Calculated properties

Task: estimate the r2SCAN+U result for double perovskite Ca2CoReO6.
Answer: mean on site force constant (Ca) 116 N/m, mean on site force constant (Co) 153 N/m, mean on site force constant (Re) 653 N/m and mean on site force constant (O) 189 N/m

Q: What does HSE06 with spin–orbit coupling give for holes in CaIn2O4 (Cmcm)?
A: The Seebeck coefficient at 600 K (doping 1e+18 per cm³) is 784 μV/K, the Seebeck coefficient at 600 K (doping 1e+19 per cm³) is 586 μV/K, the Seebeck coefficient at 600 K (doping 1e+20 per cm³) is 389 μV/K and the Seebeck coefficient at 600 K (doping 1e+21 per cm³) is 204 μV/K.

Task: estimate the HSE06 with spin–orbit coupling result for LaCuSi (P6_3/mmc).
Answer: undoped Seebeck coefficient (300 K) -13 μV/K, undoped Seebeck coefficient (600 K) -25 μV/K and undoped Seebeck coefficient (900 K) -31 μV/K

Task: estimate the r2SCAN+U result for FeOsO4 (I4_1md) (T = 300 K).
Answer: lattice thermal conductivity (a) 16 W/(m K), lattice thermal conductivity (b) 16 W/(m K) and lattice thermal conductivity (c) 17 W/(m K)

Task: estimate the HSE06 with spin–orbit coupling result for holes in BaYCuSeS2 (Cmcm).
Answer: highest power factor over relaxation time (with a coefficient of at least 100 microvolt per K, 300 K) 6.6 ×10¹⁰ W/(m K² s)

Q: What does r2SCAN with spin–orbit coupling give for n-type carriers in Pb4TiO6 (Cc)?
A: The Seebeck coefficient at 600 K (doping 1e+18 per cm³) is -644 μV/K, the Seebeck coefficient at 600 K (doping 1e+19 per cm³) is -446 μV/K, the Seebeck coefficient at 600 K (doping 1e+20 per cm³) is -250 μV/K and the Seebeck coefficient at 600 K (doping 1e+21 per cm³) is -66 μV/K.

Task: estimate the r2SCAN with spin–orbit coupling result for BaYAuTeSe2 (Cmcm) (remark: The undoped crystal's own electrons and holes change the coefficient by 10 μV/K or more up to 10¹⁸ per cm³ at 900 K, and the second set's often at heavier doping and lower temperature too. Those values hang on the gap, and on giving electrons and holes the same relaxation time. r2SCAN usually makes a gap too narrow. HSE06 gives these bands a gap of 1.43 eV).
Answer: undoped conductivity over relaxation time (a, 600 K) 0.00033 ×10¹⁸ per Ω m s, undoped conductivity over relaxation time (a, 900 K) 0.020 ×10¹⁸ per Ω m s, undoped conductivity over relaxation time (b, 600 K) 3e-05 ×10¹⁸ per Ω m s, undoped conductivity over relaxation time (b, 900 K) 0.0018 ×10¹⁸ per Ω m s, undoped conductivity over relaxation time (c, 600 K) 0.00014 ×10¹⁸ per Ω m s and undoped conductivity over relaxation time (c, 900 K) 0.0082 ×10¹⁸ per Ω m s

Q: What does r2SCAN meta-GGA give for Yb2CuGe4O12 (P-1) (T = 600 K)?
A: The frequency below which heat is carried in 100 nm grains (50%) is 60 cm-1 and the frequency below which heat is carried in 100 nm grains (90%) is 255 cm-1.

Task: estimate the r2SCAN+rVV10 result for ZnAl4S7 (Pmn21).
Answer: mean on site force constant (Zn) 133 N/m, mean on site force constant (Al) 212 N/m and mean on site force constant (S) 164 N/m

Q: What does HSE06 with spin–orbit coupling give for holes in orthorhombic NaTaO3 (Pnma)?
A: The Seebeck coefficient at 300 K (doping 1e+18 per cm³) is 808 μV/K, the Seebeck coefficient at 300 K (doping 1e+19 per cm³) is 610 μV/K, the Seebeck coefficient at 300 K (doping 1e+20 per cm³) is 412 μV/K and the Seebeck coefficient at 300 K (doping 1e+21 per cm³) is 221 μV/K.

Task: estimate the r2SCAN+rVV10 result for sanguite (KCuCl3) (T = 300 K).
Answer: frequency below which heat is carried (50%) 30 cm-1 and frequency below which heat is carried (90%) 125 cm-1

Q: What does r2SCAN meta-GGA give for Mg7Al22O40 (Cm)?
A: The largest longitudinal e is 0.10 C/m², the largest longitudinal d is 0.4 pC/N, the largest shear d is 0.7 pC/N, the size of hydrostatic d is 0.2 pC/N, the largest longitudinal g is 4.7 mV m/N and the largest thickness coupling k2 is 0.0 %.

Q: What does r2SCAN meta-GGA give for NaNiIO6 (P312)?
A: The formation energy is -0.84 eV/atom.

Task: estimate the r2SCAN+U result for MgFe2O5 (Cmcm) (T = 600 K).
Answer: frequency below which heat is carried in 100 nm grains (50%) 98 cm-1 and frequency below which heat is carried in 100 nm grains (90%) 324 cm-1

Task: estimate the r2SCAN+U result for BiMn3(BO3)4 (C2).
Answer: vibrational free energy (50 K) 97 meV/atom, vibrational free energy (100 K) 95 meV/atom, vibrational free energy (200 K) 88 meV/atom, vibrational free energy (298 K) 75 meV/atom, vibrational free energy (600 K) 5 meV/atom and vibrational free energy (1000 K) -139 meV/atom

Q: What does r2SCAN meta-GGA give for CsAlF4·2H2O (C2/c)?
A: The rms displacement at 298 K (Cs, a) is 0.150 Å, the rms displacement at 298 K (Cs, b) is 0.135 Å, the rms displacement at 298 K (Cs, c) is 0.155 Å, the rms displacement at 298 K (Al, a) is 0.097 Å, the rms displacement at 298 K (Al, b) is 0.124 Å and the rms displacement at 298 K (Al, c) is 0.107 Å.

Q: What does r2SCAN meta-GGA give for CaCu2SiS4 (I-42m)?
A: The powder d is 4.43 pm/V, the largest d with pump and harmonic polarised alike is 6.05 pm/V and the Miller ratio is 0.033 pm/V.

Task: estimate the r2SCAN meta-GGA result for NiMnSe2 (P-3m1) (at 300 K).
Answer: frequency below which heat is carried (50%) 88 cm-1 and frequency below which heat is carried (90%) 152 cm-1

Q: What does PBEsol+U give for Ca3Cu2O5 (Immm)?
A: The static dielectric constant is 16.5.

Q: What does r2SCAN meta-GGA give for Y4FeGa12 (Im-3m)?
A: The rms displacement along one axis at 298 K (Y) is 0.080 Å, the rms displacement along one axis at 298 K (Fe) is 0.082 Å and the rms displacement along one axis at 298 K (Ga) is 0.091 Å.

Q: What does r2SCAN meta-GGA give for CaAgAs (Pnma)?
A: The rms displacement along one axis at 0 K (Ca) is 0.051 Å, the rms displacement along one axis at 0 K (Ag) is 0.047 Å and the rms displacement along one axis at 0 K (As) is 0.042 Å.

In experiments on PrCrO3 (Pnma), the band gap is 3.2 eV (powder, diffuse reflectance).
Task: estimate the r2SCAN+U result for PrCrO3 (Pnma) (remark: 4f levels left out).
Answer: calculated band gap 2.94 eV

Q: What does HSE06 with spin–orbit coupling give for holes in cubic pyrochlore Y2Ge2O7?
A: The Seebeck coefficient at 900 K (doping 1e+18 per cm³) is 853 μV/K, the Seebeck coefficient at 900 K (doping 1e+19 per cm³) is 655 μV/K, the Seebeck coefficient at 900 K (doping 1e+20 per cm³) is 456 μV/K and the Seebeck coefficient at 900 K (doping 1e+21 per cm³) is 256 μV/K.

Task: estimate the r2SCAN+rVV10 and r2SCAN result for InSn(BF4)F2 (C2).
Answer: mean electronic permittivity 2.53